Simulation summary

1. C18H10Cl2O2S2 (space group P-1), at 1.5 GPa: r²SCAN+D3(BJ) volume 10.1 A^3/atom [measured: C18H10Cl2O2S2 (P-1) at ambient pressure: volume 11.20 Å³/atom (130 K, diffraction)]
2. MnRhNiZn (space group Pmmm): DFT-r2SCAN volume 12.9 A^3/atom
3. MgPtO3 (space group P6322): MACE-MPA-0 (machine-learned potential) volume 11.7 A^3/atom
4. Lu3Ru2Al (space group P4/mmm), (001) plane strained biaxially by -1.2%: PET-OMAD-S (machine-learned potential) volume 18.8 A^3/atom
5. Hf4Al3 (space group P6/mmm), (0001) plane strained biaxially by +3%: DFT-r2SCAN volume 19.8 A^3/atom
6. rutile-type ZrO2 (space group P42/mnm): N12 volume 12.6 A^3/atom [measured: ZrO2 (P21/c): volume 11.73 Å³/atom (298 K, diffraction)]
7. LaLu5N6 (space group C2/m): DFT-PBEsol volume 13.9 A^3/atom
8. Mn2Cu9Sb (space group P4/mmm), P = 4.5 GPa: PET-OMat-S (machine-learned potential) volume 12.8 A^3/atom
9. GaAl4AsSb4 (space group Imm2), P = 4 GPa: PET-OMAD-S+D3(BJ) (machine-learned potential) volume 25.2 A^3/atom
10. Fe2ZnSi (space group P4/mmm), +1.5% strain applied along the [001] axis: TM volume 11.0 A^3/atom
11. ZrPt8 (space group I4/mmm): EAM (force field) volume 16.0 A^3/atom
12. MgHgCd2Te4 (space group R3m): DFT-PBEsol volume 34.0 A^3/atom